{"compound": "kesterite Cu2ZnSnSe4", "space_group": "I-4", "system": "+1.5% shear strain between [100] and [001]", "method": "hybrid DFT (HSE06)", "calculated minimum vertical band gap [eV]": 0.780, "observed": "unstrained Cu2ZnSnSe4 (kesterite, I-4): band gap = 0.96 eV (direct, at zone centre, optical absorption)"}
{"compound": "W₂Mn₃Au", "space_group": "No. 194", "method": "hybrid DFT (HSE06)", "magnetic moment per atom [μB per atom]": 1.85}
{"compound": "MgWN2", "space_group": "P63/mmc", "system": "+2% biaxial strain in the (0001) plane", "method": "DFT-PBEsol", "volume per atom [A^3/atom]": 10.0}
{"compound": "LuAlCl₆", "space_group": "No. 5", "method": "r2SCAN+D3(BJ)", "enthalpy of formation [eV/atom]": -2.19}
{"compound": "Mn4Pd4Ni", "space_group": "I4/mmm", "method": "MACE-MPA-0 (machine-learned potential)", "elastic modulus C44 [GPa]": 72.62, "Poisson's ratio (Hill)": 0.298, "polycrystalline longitudinal elastic wave velocity vl [km/s]": 4.466, "vt (polycrystal) [km/s]": 2.396, "elastic-constant Debye temperature TD [K]": 323.2}
{"compound": "ScCo", "space_group": "No. 63", "method": "MVS", "electronic density of states near the Fermi level (within about 0.2 eV) [states/eV per atom]": 0.888, "Fermi velocity averaged over the Fermi surface [10⁵ m/s]": 1.725}
{"compound": "CrFe₂ZnN", "space_group": "No. 123", "method": "GAM", "remark": "doubtful", "enthalpy of formation [eV/atom]": 0.19}
{"compound": "Pb₂ZnO₃", "space_group": "No. 164", "method": "hybrid DFT (HSE06)", "volume per atom [A^3/atom]": 14.8}
{"compound": "FrAgSnCl₂F₄", "space_group": "No. 5", "system": "+1.6% (001) biaxial strain", "method": "TASK", "calculated VBM–CBM gap [eV]": 4.38}
{"compound": "Ba₂Si₃O₈", "space_group": "No. 4", "system": "-0.75% (001) biaxial strain", "method": "DFT (r2SCAN)", "lowest zone-center optical phonon frequency (negative if imaginary) [1/cm]": 55.25, "mean electronic dielectric constant ε∞": 2.697, "long-wavelength refractive index n∞ averaged over polarisation directions": 1.642, "observed": "unstrained Ba2Si3O8 (P21/c): refractive index = 1.62 (powder, at 589 nm, least principal value, immersion)"}
{"compound": "CsK₂MnS₄", "space_group": "No. 121", "method": "DFT (r2SCAN)", "volume per atom [A^3/atom]": 32.7}
{"compound": "YSc₃Sb₃Te", "space_group": "No. 74", "method": "OFR2", "calculated VBM–CBM gap [eV]": 0.00}